{"formula": "hexagonal CuH (copper hydride)", "sg": "P63mc", "xc": "r2SCAN+rVV10", "net moment [μB/atom]": 0.00}
{"formula": "Bi2WO6", "sg": "Pca21", "xc": "DFT (r2SCAN)", "net moment [μB/atom]": 0.00}
{"formula": "Sr2FeSnO6", "sg": "P4/mmm", "xc": "r2SCAN+U", "remark": "the magnetic order is undecided", "net moment [μB/atom]": 0.00}
{"formula": "ScRh (B2) for Rh richness = 1", "xc": "DFT-PBE", "mean work function [eV]": 3.80}
{"formula": "CuGaS2 with a CuAlS2 content of 39% and zinc doping of 10^16 cm⁻³, for a growth temperature of 950 °C, an anion share of 1 and a copper share of 1", "xc": "VASP (PBEsol)", "log10 of the compensating charge per cm³": 17.64, "supersaturation [eV]": -1.31}
{"formula": "farringtonite Mg3(PO4)2", "sg": "P21/c", "xc": "DFT (r2SCAN)", "net moment [μB/atom]": 0.00}
{"formula": "tetragonal AgZn2GaSe4 (silver zinc gallium selenide)", "sg": "I-42m", "case": "neutral missing selenium atom", "xc": "r2SCAN+rVV10", "change of the net moment by a vacancy [μB]": 0.00}
{"formula": "huanzalaite (MgWO4)", "xc": "DFT (r2SCAN)", "density [g/cm³]": 6.89, "energy above competing phases [meV/atom]": -99, "cohesive energy [eV/atom]": 6.16, "expt.": "density = 6.89 g/cm³"}
{"formula": "orthorhombic ScPtB4 (scandium platinum boride)", "sg": "Cmmm", "xc": "DFT (r2SCAN)", "energy of formation [eV/atom]": -0.47}
{"formula": "tetragonal PrNi2Si2 (praseodymium nickel silicide)", "sg": "I4/mmm", "xc": "DFT (r2SCAN)", "volume [Å³/atom]": 15.8, "expt.": "volume = 15.77 Å³/atom (diffraction)"}
{"formula": "Si: silicon with 1 N and 1 H added, and 3 Si removed, in charge state −2, structure 424b20", "xc": "Our DFT code (PBEsol)", "energy from the start [eV]": -0.07}
{"formula": "orthorhombic Cl2 Cs2 I2 Sn1", "sg": "Fmm2", "xc": "r2SCAN+rVV10", "volume [Å³/atom]": 41.6}
{"formula": "tetragonal CsPd2Pb2 intermetallic", "sg": "I4/mmm", "xc": "DFT (r2SCAN)", "energy of formation [eV/atom]": -0.28}
{"formula": "TiRe (B2) for Re richness = 0.2", "xc": "Our DFT code (PBE, five facets)", "share of {100} facets [%]": 91.8, "mean work function [eV]": 3.38, "mean surface stress [N/m]": 0.477}
{"formula": "rhombohedral Cs4Bi2CdCl12 (cesium bismuth cadmium chloride)", "sg": "R-3m", "xc": "r2SCAN+rVV10", "density [g/cm³]": 4.08, "energy above competing phases [meV/atom]": -1, "cohesive energy [eV/atom]": 3.15}
{"formula": "orthorhombic In1 Nb1 O8 Te2", "sg": "Pca21", "xc": "hybrid DFT (HSE06)", "calculated least direct gap [eV]": 3.97}
{"formula": "SnSe:Na ([Na] = 10^19.55 cm⁻³, growth temperature 575 °C, anion share 1)", "xc": "HSE (33% exact exchange) defect energies in mass action", "log10 of the holes per cm³": 19.66, "log10 of the compensating charge per cm³": 15.89, "log10 of the solubility per cm³": 19.81, "supersaturation [eV]": -0.0780}
{"formula": "KInO2", "sg": "R-3m", "xc": "DFT (r2SCAN)", "volume [Å³/atom]": 14.5}
{"formula": "Cu2CdI4", "sg": "I222", "xc": "optB86b-vdW", "energy of formation [eV/atom]": -0.29}
{"formula": "ThUGa3Al3", "sg": "P-6m2", "xc": "DFT (r2SCAN)", "density [g/cm³]": 7.79, "energy above competing phases [meV/atom]": 27, "cohesive energy [eV/atom]": 4.25, "states at Fermi level [per eV per atom]": 0.35}
{"formula": "PtAl2 (C1) for Al richness = 0.75", "xc": "PBE surface energies in the Wulff construction", "share of the leading facets [%]": 60.5}
{"formula": "sample of GaN with 10^15 Mg and 10^19 In dopant atoms per cubic centimeter that was grown at 900 °C (anion share 1, hydrogen pressure 10^0 bar) before annealing at 900 °C", "xc": "Our DFT code (r2SCAN)", "remark": "hydrogen from H2 or its compound with the anion, whichever gives it the lower chemical potential", "Fermi level at 300 K [eV]": 0.298, "acceptor level [eV]": 0.218}
{"formula": "orthorhombic CsSrPd3Sb3 (cesium strontium palladium antimonide)", "sg": "Pmmm", "case": "(001) surface", "xc": "r2SCAN+rVV10", "work function [eV]": 1.72}
{"formula": "LiLa2Os", "sg": "Fm-3m", "case": "(111) surface", "xc": "r2SCAN+rVV10", "remark": "perhaps lowered by a distortion", "surface energy [J/m2]": 0.73}
{"formula": "Os(0001) surface under −1.5% strain at 75 °C and 100 Pa", "xc": "VASP (RPBE)", "lowest exchange energy with the second layer [eV]": 0.00, "barrier of O + H [eV]": 1.44, "barrier of OH + H [eV]": 0.91, "log10 of the cleaning time in seconds": 7.78}
{"formula": "rhombohedral Re53Sn intermetallic", "sg": "R32", "xc": "DFT-PBEsol", "calculated band gap [eV]": 0.00}
{"formula": "tetragonal La4Pb intermetallic", "sg": "I4/m", "xc": "r2SCAN+rVV10", "density [g/cm³]": 7.71, "energy above competing phases [meV/atom]": 51, "cohesive energy [eV/atom]": 4.36, "states at Fermi level [per eV per atom]": 1.24}
{"formula": "HfZr2", "sg": "C2/m", "case": "(11-1) surface", "xc": "DFT (r2SCAN)", "surface energy [J/m2]": 1.93}
{"formula": "Al3BO6", "sg": "Pnma", "xc": "DFT (r2SCAN)", "net moment [μB/atom]": 0.00}
{"formula": "tetragonal Eu2 O4 Se1 Th1", "sg": "P4/mmm", "xc": "DFT (r2SCAN)", "remark": "the magnetic order is undecided", "net moment [μB/atom]": 1.50}
{"formula": "GaP (thickness 0.92 um, dopant conc. 1E+15 cm-3)", "xc": "VASP (mBJ)", "breakdown voltage [V]": 50.4, "electrons' drift velocity at breakdown [10⁷ cm/s]": 0.663, "field at which holes ionise 10⁴ times per cm [MV/cm]": 0.505}
{"formula": "HO–Si(O)(O)–Si–H surface dimer", "xc": "r2SCAN ΔSCF with a full core hole", "O 1s shift [eV]": 0.67, "Si 2p shift of the left atom [eV]": 2.67, "Si 2p shift of the right atom [eV]": 0.44}